When tetragonal SrAgGaN in P4/nmm, No. 129 (on the lattice of SrCuGaN) is calculated with PBEsol (remark: doubtful), the mean density of states in a window of roughly ±0.2 eV centred on EF is 0.216 states/eV per atom.
We ran vdW-DF-C09 on cubic NiCu2Al in F-43m, No. 216 and found that its lowest zone-center optical phonon frequency (negative if imaginary) is 187.9 cm-1.
We ran HSE06 on LiFeTi2O6 in R3 (remark: not the ground state) and found that its mean atomic volume is 10 Å3/atom.
We ran HSE06 on L21 FeCo2Ge (+1.6% uniaxial strain along [111], other dimensions held) and found that its lowest zone-center optical phonon frequency (negative if imaginary) is 188.6 cm-1.
We ran HSE06+D3(BJ) on Ge2Sn3S7Se3 in P3m1 (on the lattice of Ti2Sn3S7Se3) and found that its calculated bandgap is 0.8 eV.
When hexagonal ZrAuZn4 in P6/mmm, No. 191 (+1.6% biaxial strain in the (11-20) plane) is calculated with r2SCAN (remark: without LO-TO splitting), the maximum zone-center phonon frequency (no LO-TO splitting) is 222 cm-1.
When cubic Ca3AlO in Pm-3m, No. 221 (-0.5% uniaxial strain along [110]) is calculated with LDA (remark: doubtful: the k-mesh, or the interpolation on it, may be too coarse), the mean atomic volume is 21 Å3/atom.
When TiSiO4 in Cmmm is calculated with BLYP, the ΔHf is -2.9 eV per atom.
We ran r2SCAN on cubic PtCu3 in Pm-3m, No. 221 and found that its unit-cell edge length a is 3.684 Å, its density is 12.81 g/cm3, its average nearest-neighbor distance is 2.605 Å and its mean interatomic distance between copper and its 12 nearest neighbouring atoms is 2.605 Å. Measurements on it find a = 3.717 Å (cubic).
When orthorhombic indium metal in Cmcm, No. 63 is calculated with WC, the mean density of states in a window of roughly ±0.4 eV centred on EF is 0.472 states/eV per atom.
We ran r²SCAN+D3(BJ) on cubic Cs2RbWF6 in Fm-3m, No. 225 and found that its ΔHf is -2.6 eV per atom.
We ran PBE0+SOC on InCdGaF6 in P312 (+1.2% biaxial strain in the (0001) plane) and found that its calculated bandgap is 4.3 eV.
We ran TPSS on triclinic MnScAlS2Se2 in P1, No. 1 and found that its total magnetic moment per atom is 0.7 μB/atom.
When tetragonal V3Mo2Ru in P4/mmm, No. 123 is calculated with r2SCAN, the ρλ figure of merit for c-axis transport is 8.854 10⁻¹⁶ Ω m².
When In2AlGaS2Se2 in Pm is calculated with PET-MAD-S 1.6+D3(BJ) (machine-learned potential), the ΔHf is -0.8 eV per atom.
We ran HSE06 on NaLi2BiBr6 in R-3 and found that its mean atomic volume is 30 Å3/atom.
When beta-CoGa (+2% uniaxial strain along [001]) is calculated with SG4, the mean atomic volume is 12 Å3/atom. Experimentally, unstrained CoGa (Pm-3m) has a volume of 11.92 Å³/atom (diffraction).
We ran PBEsol on NaIn2GaI4 in P2/m (-1.5% uniaxial strain along [001]) and found that its ΔE vs. the undeformed cell is 0.342 meV per atom and its uniaxial tensile stress (negative in compression) is -0.199 GPa.
We ran HSE06 on tetragonal FeCoNi2 in P4/mmm, No. 123 (-2% biaxial strain in the (001) plane) and found that its lowest zone-center optical phonon frequency (negative if imaginary) is 198.7 cm-1.
When tetragonal Mo2Ag2Cu in I4mm, No. 107 (+0.8% uniaxial strain along [001]) is calculated with PBEsol (remark: without LO-TO splitting), the maximum zone-center phonon frequency (no LO-TO splitting) is 225 cm-1.
When MgZn2PBr3 in Pm (on the lattice of CdZn2PBr3) is calculated with r2SCAN, the lowest zone-center optical phonon frequency (negative if imaginary) is 45.17 cm-1, the average high-frequency dielectric constant is 4.146 and the orientationally averaged refractive index in the long-wavelength limit is 2.036.
We ran optB88-vdW on trigonal Hf2SnS2Se4 in P3m1, No. 156 (remark: without LO-TO splitting) and found that its maximum zone-center phonon frequency (no LO-TO splitting) is 314 cm-1.
When tetragonal NiCu2 in I4/mmm, No. 139 (on the lattice of NiAu2) is calculated with r2SCAN, the average nearest-neighbor distance is 2.612 Å and the Cu-site bond length averaged over the 12 nearest neighbours is 2.831 Å.
We ran PBEsol on tetragonal Rb2MoH4Br2 in I4/mmm, No. 139 and found that its lowest zone-center optical phonon frequency (negative if imaginary) is -651.5 cm-1.